When a sheet of 14H-CdI2 in P3m1 (1 layer) is calculated with LDA, the CBM depth below vacuum is 4.21 eV.
We ran PBEsol on the NiFe(110) surface in P4/mmm (3.4 Å thick film) and found that its average nearest-neighbour interatomic distance is 2.363 angstrom, its separation of the film's two opposite outermost atomic planes is 1.688 angstrom and its minimum atomic pair distance r_min is 2.315 angstrom.
We ran PBE on the ordered Sn0.5Ge0.5O2(001) surface in P-421m (12.2 Å thick film) (remark: doubtful: it includes the strain energy of another functional's geometry) and found that its surface energy per unit area is 2.07 J/m2.
When the Sc2GaN3(010) surface in Immm (6.7 Å thick film) is calculated with PBEsol, the CBM depth below vacuum is 3.20 eV.
We ran PBE on Sn substituting for Ga in Sc2InGaO6 in R3 (1 in 4) (remark: doubtful: it includes the strain energy of another functional's geometry) and found that its substitution energy is 1.99 eV.
We ran PBEsol+SOC on the (0001) surface of In in P63/mmc (8.1 Å film) and found that its work function Φ is 4.01 eV. As measured, In (tetragonal, In type, I4/mmm) has a work function of 4.08 eV.
When Mg-site Au (Au_Mg) (3-fold site) in Mg2AsI in P3m1 (biaxially strained by -0.75% in the ordered crystal's own (0001) plane, 1 out of 18) is calculated with vdW-DF-cx (remark: doubtful: it includes the strain energy of another functional's geometry), the substitution energy is 1.75 eV.
We ran r2SCAN on B substituting for C in TiWC2 in R-3m (1 in 26) and found that its unit-cell edge length a is 3.060 angstrom, its cell length c is 15.12 angstrom, its average of the 6 shortest interatomic distances from the doping site is 2.190 angstrom and its relative variation of the volume per atom is 0.303 %.
We ran PBE on a neutral P-site vacancy (V_P) (site 1 of 3) in Ga4Al2P3As3 in Cm (supercell of 36 atoms) and found that its mean radial displacement of the defect's first coordination shell (positive outward) is -0.193 angstrom and its largest displacement of a host atom is 0.576 angstrom.
When matlockite-type SrFCl in P4/nmm is calculated with LDA, the average volume per atom is 18.5 Å3/atom. Experiment gives it a volume of 19.74 Å³/atom (diffraction).
We ran PBEsol on the (111) surface of Al3Ni in Pm-3m (11.1 Å film) and found that its mean density of states in a window of roughly ±0.2 eV centred on EF is 0.386 states/eV per atom.
When a (001) film of Ba2SnO4 (thickness ~13 Å, Sr replacing the outermost Ba atoms) is calculated with PBEsol, the average nearest-neighbour interatomic distance is 2.231 angstrom, the z_max − z_min of the atomic positions is 10.71 angstrom and the separation between a replacement atom and the closest atom in the rest of the thin film is 2.704 angstrom.
When LiSrSbS3 in P21/c is calculated with PET-OMat-S (machine-learned potential), the average volume per atom is 25.0 Å3/atom. Measurements on it find a volume of 24.18 Å³/atom (296 K, diffraction).
We ran PBE on a neutral interstitial F atom (F_i) in Mg4S2SeTe in P3m1 (supercell of 32 atoms) (remark: doubtful: the moment doesn't fit the electron count, so bands are partly filled on this k-mesh) and found that its total spin moment ms of the cell is 0.560 μ_B and its highest spin moment of any atom is 0.124 μ_B.
We ran PBEsol on a neutral Ge-site vacancy (V_Ge) (site 6 of 8) in Ge4Si3 in Cm (supercell of 42 atoms) and found that its mean radial displacement of the defect's first coordination shell (positive outward) is -0.595 angstrom and its largest displacement of a host atom is 2.161 angstrom.
We ran r2SCAN on the BAl2P2As(100) surface in Imm2 (9.2 Å thick film) and found that its surface energy per unit area is 0.97 J/m2.
When a sheet of Mo2SSe2Te in P21/m (layer number N = 1) is calculated with PBE, the computed electronic band gap is 1.36 eV.
We ran PBE on a neutral P-on-Mg antisite (P_Mg) in Mg2Ni3P in R-3m (supercell of 24 atoms) and found that its mean radial displacement of the defect's first coordination shell (positive outward) is -0.002 angstrom and its largest displacement of a host atom is 0.259 angstrom.
We ran PBEsol on Rh2SbSe8 in P-1 (remark: doubtful: the cell and its end members may not have kept one structure) and found that its excess enthalpy over a mechanical mixture of R-3 Rh3Se8 and R-3 Sb3Se8 is 28.07 meV/atom.
When ScInAl4N6 in Cm is calculated with LDA, the E_form is -1.47 eV/atom.
When the rh-In2O3(0001) surface (7.4 Å thick film) is calculated with PBE, the computed electronic band gap is 1.55 eV. Experiment gives bulk In2O3 (rhombohedral (corundum-type), from the matched diffraction card and hexagonal indexing, R-3c) an optical gap of 3.08 eV (powder, UV-visible absorption).
When Co2Ni2SiGe in Pm is calculated with r2SCAN, the mean density of states in a window of roughly ±0.4 eV centred on EF is 0.585 states/eV per atom, the DOS spin polarization near EF is -33.86 % and the highest spin moment of any atom is 1.150 μ_B.
When ordered Ga0.5Al0.5As in Pmn21 is calculated with HSE06@PBE, the computed electronic band gap is 1.96 eV.
We ran PBE on As substituting for Ge (site 1 of 5) in Si6CGe5 in P3m1 (1 in 15) and found that its substitution energy is 0.30 eV.